Computed values

DFT (LDA) predicts that Li1 Sb1 Sr1 in P-62m has an atomic volume of 26.3 Å^3/atom. Experiment gives Li1 Sb1 Sr1 (Pnma) a volume of 27.29 Å³/atom (diffraction).
r2SCAN+rVV10 gives Bi1 Ga1 Po1 in R-3m an atomic volume of 33.9 Å^3/atom.
DFT (LDA) gives chalcopyrite CdSnP2 in I-42d an atomic volume of 24.4 Å^3/atom.
DFT-r2SCAN gives O4 Rb1 Sr1 V1 in Cmcm an atomic volume of 17.2 Å^3/atom.